Simulation summary

Fe2AsSe3 in Pm, monoclinic by r2SCAN -> volume 16.5 Å³ per atom
Lu2TaNbO8 in P2 by HSE06 -> calculated E_g (direct) 5.30 eV
La5NiPb3 in P63/mcm, hexagonal by PBE -> mass per unit volume 7.85 g/cc, energy relative to competing phases 19 meV per atom, cohesive energy E_c 4.40 eV/atom, N(E_F) 1.20 per eV per atom
indium vanadate (InVO4) in I-4, tetragonal by r2SCAN -> total magnetic moment per atom 0.00 Bohr magnetons per atom
HfTa2V6 in P-3m1, trigonal by PBE -> K_0 176 GPa
Sb2O3 in Iba2 by r2SCAN+rVV10 -> ΔE_f -1.43 eV/atom; vs experimental value: Sb4O6 (solid II): formation enthalpy = -1440.6 kJ/mol (298 K)
Ta2FeSi2 in Immm by r2SCAN -> volume 14.1 Å³ per atom
Cu2CoO3 in Pmmn, orthorhombic by r2SCAN+U -> calculated E_g (direct) 1.23 eV; vs experimental value: Cu2CoO3 (Pmmn): band gap = 1.34 eV (nanostructure, diffuse reflectance)